First-principles data

With PBE, we obtain for TiNi₄Zn₃ in Im3̄m a ΔHf of -0.25 eV per atom.
Calculations on ScHfIr8 in Amm2 with PBEsol yield an isochoric thermal pressure coefficient γV at 300 K calculated with PBEsol of 6.10 MPa/K.
With r2SCAN+U, we obtain for SrMn(PO₄)₂ in C2/c a Li insertion capacity of 79 mAh/g and a V_avg for Li intercalation of 3.54 V.
Calculations on perovskite CaFeO₃ in Pnma with PBE yield a largest atom-resolved magnetic moment of 2.63 Bohr magnetons, a magnetization of 0.74 T, an abs((N_↑ − N_↓)/(N_↑ + N_↓)) at EF of 24 % and a magnetic energy difference ΔE = E_other − EFM (lowest-energy other order) of 31 meV per magnetic atom. When it is measured, the ordered moment is 3.5 μB (for Fe, the larger of two Fe moments, in a spiral model, at 15 K, by neutron diffraction, on a powder).
Calculations on KYGeS₄ in P2₁ with HSEsol yield an average volume per atom of 24.9 Å3/atom.
Calculations on ScZrBe4 in F-43m with r²SCAN yield a theoretical energy gap of 0.00 eV.
With r²SCAN, we obtain for Cs4Au2SbP in Amm2 a ΔHf of -0.61 eV per atom.
With r²SCAN, we obtain for RbInH2 in I41/amd a high-frequency dielectric constant ε∞ (r2SCAN) of 6.85.
With r²SCAN, we obtain for Mn₅GeO₈ in C2 an average volume per atom of 11.2 Å3/atom.
Calculations on ZrI₂Br in C2/m with HSE06 yield a theoretical energy gap of 1.18 eV.
With PBE, we obtain for ScRh₄Si₂ in P4₂/mnm a ρ of 8.03 g/cm3, a cohesive energy of the solid of 5.98 eV per atom and a density of states at the Fermi energy of 0.50 per eV per atom.
With r²SCAN, we obtain for ordered Cs₁.₅K₀.₅S in Imm2 a magnetization M of 0.00 μ_B/atom.